Computed values

formula & space group & experiment & functional & volume per atom [Å^3/atom] \\
\hline
CoNiAl2O6 & R3 & - & PET-OMat-S (machine-learned potential) & 9.1 \\
ordered Sn0.5Ge0.5O2 & P2_1/c, no. 14 & - & MACE-MPA-0 (machine-learned potential) & 11.1 \\
zinc-blende GaSb & F-43m & - & PBE & 30.0 \\
alpha-GeSe & Pnma, no. 62 & volume = 22.91 Å³/atom (diffraction) & LDA & 21.6 \\
Sc2InN3 & C2/m & - & LDA & 11.4 \\
ordered W0.5Mo0.5S2 & Cm, no. 8 & - & PET-OMAD-S+D3(BJ) (machine-learned potential) & 16.3 \\
Ga2AlInO6 & R3, no. 146 & - & r2SCAN & 10.0 \\
HfGeTe4 & Cmc2_1, no. 36 & volume = 29.03 Å³/atom (290 K, diffraction) & PET-OMAD-S (machine-learned potential) & 28.3 \\